Simulation summary

cubic Ge (germanium) (Ia$\bar{3}$) was studied in GFN1-xTB (tight binding), where its electronic density of states near the Fermi level (within about 0.2 eV) equals 0.175 states/eV per atom, its arithmetic mean of the Voigt and Reuss shear moduli equals 33.42 GPa, its VRH-averaged elastic modulus E equals 85.20 GPa, its energy difference ΔE relative to the diamond-type (A4) structure equals 136.2 meV/atom, its isotropic Poisson ratio (VRH) equals 0.275 and its Vickers hardness H$_{V}$ from an empirical formula equals 5.047 GPa. Experiment gives Ge (Fd-3m) a shear modulus of 56.4 GPa (treated as isotropic solid), a Young's modulus of 130 GPa and a microindentation hardness of 7.644 GPa. Experiment gives Ge (cubic, Fd-3m) a Poisson's ratio of 0.278.
tetragonal ZnPb$_{3}$O$_{4}$ (P4mm) was studied in r2SCAN+rVV10, where its m$_{e}$* equals 0.46 m_e.
Within rSCAN, hexagonal ordered InGa$_{0.5}$Al$_{0.5}$O$_{3}$ (P$\bar{6}$m2) (-1% (11$\bar{2}$0) biaxial strain) is found to have a m$_{e}$* of 0.26 m_e.
trigonal Mg$_{2}$ZnO$_{3}$ (P$\bar{3}$m1) was studied in r2SCAN, where its volume per atom equals 9.4 Å^3/atom.
Within r2SCAN, orthorhombic TiNbCu$_{4}$ (Amm2) is found to have a volume per atom of 13.5 Å^3/atom.
marcasite ferrous disulfide (+2% equibiaxial strain in (001), other strain components zero) was studied in LDA, where its mean nearest-neighbor separation equals 2.217 Å, its shortest bond length from Fe to its first coordination sphere equals 2.217 Å and its longest Fe–neighbour distance in the first coordination sphere equals 2.223 Å.
monoclinic Li$_{5}$HfP$_{3}$ (C2/c) (-2.4% (001) biaxial strain) was studied in PBEsol, where its calculated VBM–CBM gap equals 0.94 eV.
BiSn (Fm-3m) (+1% uniaxial strain along [110]) was studied in PBE+D3(BJ), where its calculated VBM–CBM gap equals 0.00 eV.
high quartz (silicon(IV) oxide) was studied in Tersoff (force field), where its energy relative to the P213 phase equals -21.14 meV/atom.
Within PBE, zinc blende Si$_{0.5}$Ge$_{0.5}$ (F$\bar{4}$3m) is found to have an energy relative to the R3m phase of 2.08 meV/atom.
tetragonal Pb$_{2}$HfSnO$_{6}$ (P4/mmm) was studied in revPBE, where its m$_{e}$* equals 0.34 m_e.
Within PBEsol, Y2Mn2S7 (Fd-3m) is found to have a maximum atom-resolved spin moment of 2.841 Bohr magnetons.
Within PBEsol, tetragonal CuAlO$_{2}$ (copper aluminum dioxide) (P4/mmm) is found to have an electronic density of states near the Fermi level (within about 0.2 eV) of 0.274 states/eV per atom and a Fermi velocity averaged over the Fermi surface of 1.802 10⁵ m/s.
Within PBE, hexagonal Ti$_{2}$NBr (P$\bar{6}$m2) (+2% (0001) biaxial strain) (remark: without LO-TO splitting) is found to have an ω$_{max}$(Γ) of 365 cm⁻¹.
AgLiZnS2 (I-4m2) was studied in RPBE, where its calculated VBM–CBM gap equals 0.75 eV.
Within rev-vdW-DF2, Ca3P2As4Cl4 (P3m1) (remark: doubtful) is found to have an electronic density of states near the Fermi level (within about 0.4 eV) of 0.415 states/eV per atom.
Within PET-OMAD-S (machine-learned potential), rhombohedral Y$_{2}$Sc$_{3}$N$_{5}$ (R$\bar{3}$m) (uniaxial [0001] strain of -3%, laterally clamped) is found to have an E$_{strain}$ of 13.59 meV/atom and a σ (uniaxial, tension positive) of -11.73 GPa.
Within PBEsol, trigonal ordered Sc$_{0.25}$Al$_{0.75}$N (P3m1) is found to have a direction-averaged hole mass m$_{h}$ (harmonic mean) of 1.334 m_e.
cubic W (wolfram) (Im$\bar{3}$m) (-1.5% (110) biaxial strain) was studied in PBE, where its electronic density of states near the Fermi level (within about 0.2 eV) equals 0.449 states/eV per atom and its Fermi velocity averaged over the Fermi surface equals 8.413 10⁵ m/s.
cubic ordered Cd$_{0.25}$Zn$_{0.75}$Te (P$\bar{4}$3m) was studied in SevenNet-0 (machine-learned potential), where its arithmetic mean of the Voigt and Reuss shear moduli equals 14.04 GPa, its VRH-averaged elastic modulus E equals 37.78 GPa, its single-crystal elastic constant C11 equals 52.55 GPa, its single-crystal elastic constant C12 equals 34.95 GPa and its single-crystal elastic constant C44 equals 19.19 GPa.
HfZrSi2 (P21/m) (+0.5% biaxial strain in the (001) plane) was studied in CHGNet 0.3.0 (machine-learned potential), where its E$_{strain}$ equals 0.354 meV/atom and its avg. in-plane stress (+ = tension) equals 0.663 GPa.
Within PET-OMAD-S+D3(BJ) (machine-learned potential), monoclinic TeSe$_{5}$ (C2) (C2-ordered, unlike-pair fraction 17%) is found to have an E$_{f}$ of 0.01 eV atom⁻¹.
Within PBEsol, tetragonal CsInS$_{2}$ (I$\bar{4}$2d) is found to have a density of 4.121 g/cm^3, a mean nearest-neighbor separation of 2.708 Å, an a-axis length of 7.561 Å, a lattice parameter c of 8.791 Å and an average distance from the Cs site to its 4 nearest neighbors of 3.421 Å.
orthorhombic HfTaTiO$_{6}$ (Imm2) was studied in r2SCAN+rVV10, where its spin polarisation in the vicinity of the Fermi level equals 99.63 % and its maximum atom-resolved spin moment equals 0.862 Bohr magnetons.
monoclinic Mg$_{5}$ZnS$_{6}$ (C2/m) (uniaxially strained by -1% along [100]) was studied in WC, where its E$_{strain}$ equals 0.709 meV/atom and its σ (uniaxial, tension positive) equals -1.306 GPa.
Within PBE, trigonal CaMg$_{2}$N$_{2}$ (calcium magnesium nitride) (P$\bar{3}$m1) (remark: without LO-TO splitting) is found to have an ω$_{max}$(Γ) of 484 cm⁻¹.
Within LDA, fcc Ir (Fm-3m) is found to have a compression modulus of 393 GPa. Experimentally, it has a bulk modulus of 355 GPa.
Within PET-OMAD-S (machine-learned potential), tetragonal ordered RbMg$_{0.5}$Zn$_{0.5}$F$_{3}$ (P4/mmm) (+1.5% (001) biaxial strain) is found to have an E$_{strain}$ of 2.446 meV/atom and an avg. in-plane stress (+ = tension) of 1.862 GPa.
Within EAM (force field), tetragonal Fe$_{4}$CoPtNi$_{2}$ (P4/mmm) (remark: without LO-TO splitting) is found to have an ω$_{max}$(Γ) of 294 cm⁻¹.
Within PBEsol, monoclinic Pb$_{3}$Nb$_{2}$O$_{8}$ (C2) is found to have a direction-averaged hole mass m$_{h}$ (harmonic mean) of 1.157 m_e.
Within WC, hexagonal ZrN (zirconium(III) nitride) (P6$_{3}$/mmc) (-1.6% (0001) biaxial strain) is found to have an electronic density of states near the Fermi level (within about 0.2 eV) of 0.278 states/eV per atom.
tetragonal ordered GeHf$_{0.5}$Ti$_{0.5}$O$_{3}$ (I4mm) was studied in SevenNet-0 (machine-learned potential) (remark: without LO-TO splitting), where its ω$_{max}$(Γ) equals 894 cm⁻¹.